Calculated properties

r2SCAN meta-GGA gives β-BiAsO4 (non-spin-polarized) a V/N of 12.7 Å3/atom. As measured, BiAsO4 (I41/a) has a volume of 12.58 Å³/atom (diffraction).
HSE06 hybrid DFT predicts that rhombohedral Zn2GeO4 has an electron Fermi-surface complexity factor calculated with the HSE06 hybrid functional of 1, a HSE06 conduction-band effective mass in the light-mass direction of 0.32 m_e, a HSE06 conduction-band effective mass in the heavy-mass direction of 0.34 m_e, a smallest HSE06-calculated vertical energy difference between the electron band and the next band near the CB edge of 2.78 eV, an assured HSE06 conduction-band complexity factor of 1 and an assured conduction-band density of states effective mass at the HSE06 level of 0.33 m_e.
r2SCANh gives Lu6CuIn5O18 in Cm a calculated direct band gap of 1.85 eV, a volumetric mass density of 8.32 g cm⁻³ and a ΔE vs. competing phases of 52 meV per atom.
r2SCAN+rVV10 gives ErTl7 in Fm-3m a shear modulus of 14 GPa and a modulus of elasticity of 37 GPa.
r2SCAN meta-GGA predicts that a neutral Al vacancy in Y2AlSe in Cmcm (Al-rich) has a formation energy of 2.19 eV.
r2SCAN meta-GGA gives SnMn3N antiperovskite (remark: the magnetic order is undecided) a magnetic moment of 0.72 Bohr magnetons per atom. Experiment gives it a saturation moment per atom of 0.396 μB (perovskite, ferromagnetic, per Mn atom).
r2SCAN+rVV10 predicts that WTeSe in C2/m has a V/N of 23.9 Å3/atom.
HSE06 hybrid DFT predicts that chalcopyrite BeSiAs2 in I-42d has a calculated direct band gap of 1.66 eV.
r2SCAN+U predicts that VO in Pmmn has a surface oxygen vacancy formation energy of 5.44 eV.
r2SCAN meta-GGA predicts that DyRu2Si2 (dysprosium ruthenium silicide) in I4/mmm (remark: 4f moments left out) has a magnetic moment of 0.00 Bohr magnetons per atom.
HSE06 without dispersion (on r2SCAN+D4's structures) gives Bi4As2Se3 in P-3m1 (scheme: MBD-FI, parts: layers) a HSE06 exfoliation energy without dispersion correction of -0.7 meV/Å^2.
r2SCAN meta-GGA predicts that Y3MgN (yttrium magnesium nitride) in Pm-3m has a formation energy from the elements of -0.83 eV per atom.